Calculated properties

crystal, symmetry, system, theory, remark, result, measured
B2 AlRu, Pm-3m, -, r²SCAN, -, cell volume per atom 13.3 Å³/atom, volume = 13.39 Å³/atom (diffraction)
HfNb2TiO8, "Cmm2, no. 35", under biaxial strain of +4.5% in the (010) plane, GGA-PBEsol, -, calculated energy gap 0.00 eV, -
bismuth bromide, "P-3, no. 147", -, HSE06@PBE, -, calculated lowest direct bandgap 3.585 eV, -
KNaH4N2, Pm, at 4.5 GPa, PW91, doubtful, directionally averaged hole effective mass (harmonic mean) 1.098 m₀, -